{"formula": "ZnCdSSe", "sg": "P3m1, #156", "case": "-2.4% biaxial strain in the (0001) plane", "xc": "DFT-PBEsol", "theoretical direct band gap [eV]": 1.028, "measured": "Cd0.5Zn0.5S0.5Se0.5 (wurtzite, P63mc): band gap = 2.45 eV (film, 300 K, optical transmission)"}
{"formula": "BeO", "sg": "I4/m", "xc": "DD-RSH-CAM", "theoretical direct band gap [eV]": 10.81, "measured": "BeO (P63mc): band gap = 10.6 eV"}